CuAsTe3 (P21, no. 4) / HISS (remark: doubtful) / calculated largest energy gap near the Fermi level 1.081 eV / calculated energy separation between the highest filled and lowest empty states 1.081 eV
Na2FrAsS4 (I-42m, no. 121) / DFT (r2SCAN) / calculated largest energy gap near the Fermi level 2.446 eV / calculated energy separation between the highest filled and lowest empty states 2.446 eV
V2Ba3O8 (R-3m, no. 166), Lu atom occupying a vanadium lattice site (Lu_V), 1 out of 4 / hybrid DFT (HSE06) (remark: doubtful: two programs disagree under PBEsol) / calculated largest energy gap near the Fermi level 2.424 eV / maximum site-projected spin moment 0.840 μ_B [experiment: undoped V2Ba3O8 (R-3m): band gap 3.8 eV (powder, diffuse reflectance)]
wolframite-type InVO4 (P2/c), Hf substituting for V, 1 in 4 / N12 (remark: doubtful) / calculated largest energy gap near the Fermi level 1.148 eV
SnHfMn2O6 (R3, no. 146), Ga atom occupying a Mn lattice site (GaMn) (6-fold site), 1 out of 8 / hybrid DFT (HSE06) (remark: doubtful: the moment doesn't fit the electron count, so bands are partly filled on this k-mesh) / calculated largest energy gap near the Fermi level 3.081 eV / calculated energy separation between the highest filled and lowest empty states 0.000 eV / cell spin magnetic moment 4.25 μ_B / maximum site-projected spin moment 4.556 μ_B
2H-MoTe2 (P63/mmc) / N12 / calculated largest energy gap near the Fermi level 0.775 eV / calculated energy separation between the highest filled and lowest empty states 0.775 eV [experiment: band gap 1.0 eV (indirect, bulk)]
monoclinic WMgO4, Rh atom occupying a W lattice site (RhW), 1 out of 8 / hybrid DFT (HSE06) / calculated largest energy gap near the Fermi level 2.119 eV / calculated energy separation between the highest filled and lowest empty states 2.119 eV / cell spin magnetic moment 3 μ_B / maximum site-projected spin moment 1.163 μ_B [experiment: undoped WMgO4 (wolframite, monoclinic, P2/c): band gap 4.06 eV]
BaZrO3 (I4/mcm) / HSE12s / calculated largest energy gap near the Fermi level 4.965 eV / calculated energy separation between the highest filled and lowest empty states 4.965 eV [experiment: BaZrO3 (Pm-3m): band gap 5.1 eV (powder, UV-vis diffuse reflectance)]
CsRbAuP (Ama2), neutral Cs-on-Rb antisite, 32-atom cell / r2SCAN0 / calculated largest energy gap near the Fermi level 2.393 eV / calculated energy separation between the highest filled and lowest empty states 2.393 eV
SrZrN2 (R-3m), neutral Zr-on-Sr antisite, 52-atom cell / hybrid DFT (HSE06) / calculated largest energy gap near the Fermi level 1.303 eV / calculated energy separation between the highest filled and lowest empty states 0.000 eV
Pb4S3Te (Amm2, no. 38), Br atom occupying a Te lattice site (BrTe), 1 out of 4 / hybrid DFT (HSE06) / calculated largest energy gap near the Fermi level 0.552 eV / calculated energy separation between the highest filled and lowest empty states 0.000 eV
PbCl2-type SnCl2 / rev-vdW-DF2 / calculated largest energy gap near the Fermi level 3.064 eV / calculated energy separation between the highest filled and lowest empty states 3.064 eV [experiment: band gap 3.9 eV]